Calculated properties

## CsCl-type YbIr, (1 1 0) surface, 13.9 Å thick film
N12 results
remark: doubtful
electronic DOS in a window of about ±0.2 eV centered on the Fermi energy: 0.770 states/eV per atom

## TaNb4C5 [R-3m], neutral Nb vacancy (site 1 of 2), 40-atom cell
r²SCAN results
electronic DOS in a window of about ±0.4 eV centered on the Fermi energy: 0.304 states/eV per atom

## UBiTe [P4/nmm], neutral Bi vacancy, 24-atom cell, from the pure elements
MACE-MPA-0 (machine-learned potential) results
E_f: 0.67 eV

## CaCo2P2 [P4/nmm], (100) surface, 15.4 Å film
r²SCAN results
electronic DOS in a window of about ±0.2 eV centered on the Fermi energy: 0.580 states/eV per atom

## Np₄SO₃ [Pm3̄m], Br_S, substitution level 1/4
GGA-PBEsol results
lattice parameter along the a axis: 4.985 angstrom
average bond length at the dopant site (6 nearest neighbors): 2.546 angstrom
volume change per atom: 1.501 %

## Be₄SO₃ [Imma]
HSE results
remark: doubtful: the cell and its end members may not have kept one structure
ΔE_mix vs. P42/mnm BeO and P42/mnm BeS: 226.4 meV/atom

## chalcopyrite AgGaSe₂ [I4̄2d], Ti_Ga, substitution level 1/8
r²SCAN results
ΔE_sub: -0.82 eV

## Cd₂ZnTe₃ [Pm]
r²SCAN results
lattice parameter along the a axis: 7.860 angstrom
b-axis length: 4.524 angstrom
unit cell dimension c: 11.10 angstrom

## Zr₂Ag₃ [I4/mmm], Sc_Zr, substitution level 1/10
GGA-PBEsol results
electronic DOS in a window of about ±0.4 eV centered on the Fermi energy: 0.485 states/eV per atom

## Sn4Ge4SSe7 [Pm], neutral Ge vacancy (site 3 of 3), 32-atom cell
r2SCAN+rVV10 results
avg. 1NN radial relaxation around the defect (+ outward, − inward): -0.032 angstrom
maximum host-atom displacement Δr_max: 0.271 angstrom

## IrInO4 [P2/c], (001) surface, 7.9 Å film
SevenNet-l3i5 (machine-learned potential) results
specific surface energy: 1.07 J m⁻²

## KNa₂VO₄ [I4̄2m]
GGA-PBEsol results
V/N: 14.9 Å³ per atom

## MgHg₃ZnTe₅ [R3m], (112̄0) surface, 6.8 Å thick film
WC results
calculated electronic band gap: 1.42 eV

## Zn2CuGaS4 [I-42m]
GGA-PBEsol results
density: 4.339 g/cm³
average nearest-neighbor distance: 2.289 angstrom
lattice parameter along the a axis: 5.324 angstrom
unit cell dimension c: 10.59 angstrom
mean bond length at the Zn site for 4-fold coordination: 2.319 angstrom
experiment: a = 5.363, c = 10.587 Å (299 K, diffraction)

## TiCo₂Al₃ [P4/mmm], (1 1 0) surface, 6.0 Å thick film
r²SCAN results
average nearest-neighbor distance: 2.467 angstrom
slab thickness between the outermost nuclei: 4.166 angstrom
minimum nearest-neighbour distance: 2.380 angstrom

## Ta₅Ru [P4/mmm]
PBEsol+DMFT results
calculated electronic band gap: 0.00 eV

## La₃AuGa₃Ge₂ [P6̄2m], (101̄0) surface, 18.9 Å thick film
r²SCAN results
electronic DOS in a window of about ±0.2 eV centered on the Fermi energy: 0.432 states/eV per atom

## V₃CrAl₅ [Imm2]
r²SCAN results
remark: doubtful
VRH Poisson's ratio: 0.201
vL (polycrystal): 7.046 km s⁻¹
aggregate shear-wave velocity VS: 4.311 km s⁻¹
θD from elastic constants: 576.9 K

## Ti4Mo3 [Cm]
PET-MAD-S 1.6 (machine-learned potential) results
minimum optical phonon frequency ω_min at the Γ point (imaginary modes negative): 122.0 1/cm

## MgGeN₂ [I4̄2d], (1 1 0) surface, 10.0 Å thick film
LDA results
specific surface energy: 2.13 J m⁻²

## Mg3Ni8Sn [Cm], neutral Ni vacancy (site 3 of 4), 36-atom cell
r²SCAN results
avg. 1NN radial relaxation around the defect (+ outward, − inward): -0.052 angstrom
maximum host-atom displacement Δr_max: 0.088 angstrom

## PtV₂Te₆ [C2/m]
PET-OMat-S (machine-learned potential) results
remark: doubtful: it includes the strain energy of another functional's geometry
formation enthalpy: -0.34 eV per atom

## Ru6Al4SiGe [C2/m]
LDA results
remark: doubtful: it includes the strain energy of another functional's geometry
formation enthalpy: -0.63 eV per atom

## Sr3NiAg [P-1], neutral Ni vacancy, 30-atom cell, from the pure elements
PET-OMat-S (machine-learned potential) results
E_f: 0.38 eV

## Cs₂KI₃ [P3̄m1]
HSE12s results
calculated electronic band gap: 4.81 eV

## In₅Ga₃As₈ [R3], Hg_Ga, substitution level 1/6
GGA-PBEsol results
calculated ε(lowest unoccupied) − ε(highest occupied): 0.000 eV

## FeCo₈ [I4/mmm], (1 0 0) surface, 14.8 Å thick film
optPBE-vdW results
electronic DOS in a window of about ±0.2 eV centered on the Fermi energy: 1.114 states/eV per atom
spin polarisation in the vicinity of the Fermi level: -69.40 %
largest local spin magnetic moment μ_spin: 2.505 μB

## La₂Pd₂Sn [P4/mbm], (1 0 0) surface, 15.6 Å thick film
r²SCAN results
average nearest-neighbor distance: 2.907 angstrom
slab thickness between the outermost nuclei: 14.25 angstrom
minimum nearest-neighbour distance: 2.786 angstrom

## Sc₄SbTe₃ [I4/mmm], (1 0 0) surface, 8.7 Å thick film
r²SCAN results
work function: 3.24 eV

## Ti₅Sn₃O [P6₃/mcm], Sn_Ti× (8-fold site), cell size N_atoms = 36
GGA-PBEsol results
electronic DOS in a window of about ±0.4 eV centered on the Fermi energy: 0.699 states/eV per atom

## Ga₅NPAs₃ [Cm], (0 1 0) surface, 5.7 Å thick film
r²SCAN results
specific surface energy: 0.75 J m⁻²

## TiNbGe [P6̄2m], V_Ge× (6-fold site), cell size N_atoms = 27
r²SCAN results
electronic DOS in a window of about ±0.4 eV centered on the Fermi energy: 0.503 states/eV per atom